DFT (PBEsol) run on rutile germanium oxide [P4₂/mnm], applied [100]–[001] shear of +2.25% finished: lowest q = 0 optical phonon frequency ν_opt (minus sign if imaginary) = 150.2 1/cm, mean clamped-ion dielectric constant = 4.401, directionally averaged long-wavelength refractive index = 2.098 [measured: unstrained GeO2 (P42/mnm): electronic permittivity = 4.4 (along c); unstrained GeO2 (tetragonal, rutile, P42/mnm): refractive index = 2.05]
PBE+U run on Ca₂FeO₃F [P4/nmm] finished: total magnetic moment per atom = 0.00 μB/atom
MACE-MPA-0 (machine-learned potential) run on Be3InPSb2 [P-6m2] finished: V/N = 19.8 Å³/atom
GFN1-xTB (tight binding) run on B1 carborundum, +3% biaxial (001) strain at constant perpendicular cell length finished: E(ε) − E(0) = 27.09 meV per atom, average in-plane stress (tensile positive) = 14.43 GPa
DFT (PBE) run on dibarium nitride [R-3m], at a pressure of 2 GPa finished: V/N = 32.3 Å³/atom [measured: Ba2N (R-3m) at ambient pressure: volume = 35.03 Å³/atom (293 K, diffraction)]
DFT (PBEsol) run on HfTiSi₂ [Pmc2₁] finished: DOS within ~0.2 eV of EF = 0.270 states/eV per atom
DFT (PBEsol) run on InAlAsBi [R3m] finished: compression modulus = 49 GPa
DFT (PBEsol) run on TaNb₃P₄ [C2], uniaxially strained by -1.5% along [100] finished: V/N = 15.4 Å³/atom